With PET-OMat-S (machine-learned potential), we obtain for zinc selenite in Pbca (+1.5% [100] uniaxial strain) a volume of 14.5 Å³/atom. Experimentally, unstrained ZnSeO3 (Pbca) has a volume of 13.40 Å³/atom (diffraction). With DFT (r2SCAN), we obtain for TaTiSiGe in Pmm2 (+2% [010] uniaxial strain) a volume of 15.9 Å³/atom. With DFT (LDA), we obtain for Ge2C in I4/mmm a calculated band gap of 0.00 eV. With DFT (PBE), we obtain for Ga4NSb3 in Amm2 a density of states within about 0.2 eV of the Fermi level of 0.306 states/eV per atom. With DFT (PBEsol), we obtain for ordered Zr0.25Hf0.75Si in Pm (biaxially strained by +2.4% in the (001) plane) a density of states within about 0.2 eV of the Fermi level of 0.245 states/eV per atom. With DFT (PBEsol), we obtain for ordered Mg0.5Zn0.5Se in P3m1 (+1.5% [0001] uniaxial strain) a mean transverse strain of -0.426 %. Calculations on MgAg2GeS4 in Fmm2 with DFT (PBEsol) yield a density of 4.200 g/cm³ and a mean distance to the nearest neighbour of 2.331 Å. Calculations on CSi9 in I-4 with PET-OMat-S (machine-learned potential) yield a shear modulus (Hill average) of 68.28 GPa, a Young's modulus (Hill average) of 166.7 GPa, an elastic constant C11 of 176.8 GPa, an elastic constant C12 of 52.57 GPa, an elastic constant C13 of 66.11 GPa and an elastic constant C33 of 171.1 GPa. Calculations on TaWMoP3 in P3m1 (+4.5% uniaxial strain along [0001]) with DFT (LDA) (remark: doubtful: the k-mesh, or the interpolation on it, may be too coarse) yield a density of states within about 0.2 eV of the Fermi level of 0.429 states/eV per atom. With PET-OMat-S (machine-learned potential), we obtain for CuCoGe2 in Pnnm an energy of formation of -0.05 eV/atom. Calculations on TaNbO5 in Cmmm with DFT (PBEsol) yield an energy of formation of -2.70 eV/atom. With DFT (LDA), we obtain for ordered In0.25Ga0.75Se in P3m1 a hole mass (harmonic mean over directions) of 0.161 m_e. Calculations on Hf4Sr2PbBaO12 in I4/mmm with DFT (r2SCAN) (remark: doubtful) yield a hole mass (harmonic mean over directions) of 1.409 m_e. Calculations on Cd8Pd2GdTb in Cmmm with PBE+U yield a volume of 22.6 Å³/atom. With PET-OMat-S (machine-learned potential), we obtain for WCrO6 in P4/mmm a lowest optical phonon at the zone centre (negative if imaginary) of -276.0 cm⁻¹. Calculations on AuTe2I in Pmma (biaxially strained by -2% in the (001) plane) with DFT (PBEsol) yield an energy relative to the unstrained cell of 4.796 meV/atom and a mean in-plane stress, positive in tension of -1.265 GPa.